Calculated properties

- Sn3SO6, 2D sheet, on the lattice of Pb3SO6: DFT (PBEsol) hole mass (harmonic mean over directions) 1.056 m_e
- nickel (space group I4/mmm, #139), at 2 GPa: WC calculated band gap 0.00 eV [lab value: Ni (Fm-3m) at ambient pressure: band gap = 0 eV (a metal, no gap)]
- SnGeSi6 (space group P-42m, #111): PET-OMat-S (machine-learned potential) volume 22.5 Å³/atom
- NbZr2O6 (space group P-3m1, #164), +1.2% biaxial strain in the (0001) plane: LAK calculated band gap 0.00 eV
- B4 zinc(II) oxide, -1.5% biaxial strain in the (11-20) plane: HSE06@PBE calculated band gap 2.46 eV [lab value: unstrained ZnO (P63mc): band gap = 3.2 eV (300 K)]
- carbon dioxide (space group Fd-3m, #227): hybrid DFT (HSE06) calculated band gap 6.61 eV
- Y2Pd2Pb (space group P4/mbm, #127), +1% uniaxial strain along [001]: DFT (r2SCAN) volume 22.6 Å³/atom [lab value: unstrained Y2Pd2Pb (P4/mbm): volume = 21.95 Å³/atom (diffraction)]
- WSe3 (space group P4/nmm): rev-vdW-DF2 elastic constant C11 70.21 GPa, elastic constant C12 44.95 GPa, elastic constant C13 7.32 GPa, elastic constant C33 17.35 GPa, elastic constant C44 -0.46 GPa
- SnSi4Ge11 (space group Pm, #6), +1% biaxial strain in the (010) plane: DFT (r2SCAN) volume 23.1 Å³/atom
- KMnPtF5 (space group Imma, #74): PBE+U formation energy -2.40 eV/atom
- MgSn5O6 (space group Cm, #8), at 6 GPa: PBE+D3(BJ) volume 15.3 Å³/atom
- AgAl (space group P3m1, #156), on the lattice of CoAl: DFT (r2SCAN) density of states within about 0.2 eV of the Fermi level 0.215 states/eV per atom, mean Fermi velocity 7.606 10⁵ m/s
- Fe2Co (space group Fmmm), +1.5% biaxial strain in the (010) plane: MEAM (force field) energy relative to the unstrained cell 6.041 meV/atom, mean in-plane stress, positive in tension 5.416 GPa
- rocksalt sodium bromide (space group Fm-3m, #225): hybrid DFT (HSE06) calculated smallest direct gap 5.274 eV [lab value: band gap = 7.5 eV (NaCl structure)]
- Zr4Cr2C3N3 (space group P4mm), no spin: DFT (PBE) density of states within about 0.4 eV of the Fermi level 0.725 states/eV per atom, energy relative to the ferromagnetic start 415.9 meV per Cr atom
- Zr2CO (space group R-3m, #166): DFT (PBE) formation energy -1.84 eV/atom
- CsNbWO6 (space group Imma, #74), +4.5% biaxial strain in the (100) plane: DFT (PBE) electron effective mass 0.83 m_e
- Sr2TiSnO6 (space group P4mm, #99): DFT-LDA volume 12.2 Å³/atom
- 3C-silicon carbide (space group F-43m, #216): DFT (PBEsol) energy relative to the R3m structure 0.21 meV/atom
- MnCoSb2As2 (space group Pm, #6), at 4 GPa: DFT (PBEsol) density of states within about 0.2 eV of the Fermi level 0.614 states/eV per atom, spin polarisation near the Fermi level -44.90 %, largest spin moment on one atom 0.951 μB
- Ni3Zn (space group Pm-3m): DFT-LDA elastic constant C12 199.5 GPa, elastic constant C44 125.5 GPa, largest spin moment on one atom 0.411 μB, Poisson's ratio (Hill average) 0.346, longitudinal speed of sound in a polycrystal 5.873 km/s, transverse speed of sound in a polycrystal 2.852 km/s
- CoPd (space group R-3m): DFT (PBE) density of states within about 0.2 eV of the Fermi level 1.067 states/eV per atom, mean Fermi velocity 3.624 10⁵ m/s, spin polarisation near the Fermi level -73.92 %, largest spin moment on one atom 1.966 μB [lab value: Co0.5Pd0.5 (alloy, Fm-3m): ordered moment = 1.97 μB (for Co, magnetic diffuse neutron scattering)]
- W2MoCrC4 (space group Pmm2, #25), Pmm2 order with 22% unlike pairs: DFT (PBEsol) density of states within about 0.4 eV of the Fermi level 0.232 states/eV per atom, energy relative to the Pmm2 order with 44% unlike pairs 0.069 meV/atom
- t-zirconium dioxide, +1.2% uniaxial strain along [110]: DFT (PBEsol) electron effective mass 0.75 m_e
- SnSe, sheet, +1.5% biaxial strain in its plane: DFT (r2SCAN) (remark: doubtful: it relaxed to a cell whose proportions differ from the given one's by over 8%) electron affinity 3.21 eV
- Cd4Zn2S3Se3 (space group P3m1, #156): DFT (r2SCAN) electron effective mass 0.14 m_e
- Tl2ClI (space group Amm2, #38), -4.5% uniaxial strain along [100]: DFT (PBEsol) volume 33.6 Å³/atom
- SnGe2Te3 (space group I4/mmm, #139), at 6 GPa: DFT (PBEsol) change in volume -9.136 %
- La2GaAlO6 (space group P4/mmm): PET-OMat-S (machine-learned potential) volume 11.5 Å³/atom
- Ni5ReO8 (space group Cm, #8): PBE+U largest spin moment on one atom 1.820 μB
- CaMnN2 (space group P6_3/mmc, #194), +0.5% biaxial strain in the (11-20) plane: DFT (PBE) largest spin moment on one atom 2.850 μB, energy relative to the unstrained cell 0.534 meV/atom, mean in-plane stress, positive in tension 1.830 GPa
- cubic calcium zirconium oxide (space group Pm-3m, #221), at 6 GPa: DFT (r2SCAN) volume 13.4 Å³/atom [lab value: CaZrO3 (Pm-3m) at ambient pressure: volume = 12.99 Å³/atom (diffraction)]